According to r2SCAN meta-GGA, monoclinic Gd₂C₂I (space group C2/m) has a theoretical bandgap energy of 0.00 eV.
According to r2SCAN meta-GGA, orthorhombic ZnSO₄ (space group Cmcm) has a theoretical bandgap energy of 4.53 eV.
In the lab, HgCl2 (Pnma) shows a band gap of 4.4 eV. According to rev-vdW-DF2, trigonal mercury chloride HgCl₂ (space group P3̄m1) has a theoretical bandgap energy of 1.86 eV.
At the HSE06 hybrid DFT level, hexagonal CsAs₄O₆F (space group P6/mmm) shows a theoretical bandgap energy of 4.70 eV.
According to r²SCAN+rVV10, trigonal SrBNCl₂ (space group P3m1) has a theoretical bandgap energy of 4.18 eV.
According to r²SCAN+rVV10, cubic Cs₂ICl (space group Fm3̄m) has a theoretical bandgap energy of 5.16 eV.
Measurements on Bi4Si3O12 (I-43d) find an optical gap of 4.35 eV (single crystal, transmission cut-off wavelength). At the G0W0 with spin-orbit coupling level, eulytine (Bi₄Si₃O₁₂) shows a theoretical bandgap energy of 5.55 eV.
According to r²SCAN+rVV10, orthorhombic lead tin fluoride PbSnF₈ (space group Pmma) has a theoretical bandgap energy of 2.84 eV.
When LiInTe2 (I-42d) is measured, the band gap is 1.5 eV (tetragonal, direct). According to an optimally tuned hybrid with spin-orbit coupling, chalcopyrite LiInTe₂ has a theoretical bandgap energy of 2.52 eV.
At the HSE06 hybrid DFT level, rhombohedral lithium gallium aluminum oxide Li₁₆Ga₁₅AlO₃₂ (space group R3̄m) shows a theoretical bandgap energy of 5.89 eV.
At the HSE06 hybrid DFT level, rhombohedral NaLaPo₂ (space group R3̄m) shows a theoretical bandgap energy of 1.72 eV.
At the HSE06 hybrid DFT level, tetragonal Li₂BaSiTe₄ (space group I4̄2m) shows a theoretical bandgap energy of 1.42 eV.
According to DFT (PBE), cubic Cr-Ir compound CrIr₃ (space group Pm3̄m) (without spin polarization) has a theoretical bandgap energy of 0.00 eV.
According to HSE06 hybrid DFT, tetragonal ThNI (space group P4/nmm) has a theoretical bandgap energy of 3.76 eV.
At the r²SCAN+rVV10 level, K2ZrO3 (space group Cmcm) shows a theoretical bandgap energy of 4.20 eV.
At the HSE06 hybrid DFT level, cubic barium bismuth aluminum oxide Ba₂BiAlO₆ (space group Fm3̄m) shows a theoretical bandgap energy of 1.29 eV.